First-principles data

Within DFT-r2SCAN, Ir<sub>3</sub>YSi<sub>2</sub> [P6/mmm] is found to have a density of 12.39 g/cm³, a mean distance to the nearest neighbour of 2.554 Å, a lattice constant a of 5.526 Å, a lattice constant c of 3.657 Å and a mean distance from the Ir site to its 4 nearest neighbours of 2.427 Å.
In experiments on unstrained MgGeO3 (Pbca), the highest zone-centre phonon is 903 cm⁻¹ (powder, micro-Raman spectroscopy). Within DFT-HSE06, orthopyroxene MgGeO<sub>3</sub> ((001)-plane biaxial strain: -0.75%) (remark: without LO-TO splitting) is found to have a highest zone-center phonon frequency of 934 cm-1.
InPd<sub>3</sub> [Pm-3m] ((110)-plane biaxial strain: +3.6%) was studied in DFT-HSE06, where its calculated band gap equals 0.00 eV.
Within PET-OMat-S (machine-learned potential), Al<sub>5</sub>IrNb<sub>2</sub> [C2/m] is found to have a lowest optical phonon at the zone centre (negative if imaginary) of -78.07 cm⁻¹.
CsHI<sub>2</sub> [I4/mcm] (-1.5% [100] uniaxial strain) was studied in r²SCAN+SOC, where its mean electron effective mass equals 0.68 m_e.
Sr2Ti2O5 [P4/mmm] was studied in LAK, where its volume equals 13.4 Å³/atom.
Within DD-PBE0, ScSiS<sub>3</sub> [P-31m] is found to have a calculated band gap of 2.10 eV.
Within mBEEF, 1T-Sc<sub>2</sub>CCl<sub>2</sub> [P-3m1] is found to have a hole mass (harmonic mean over directions) of 1.105 m_e.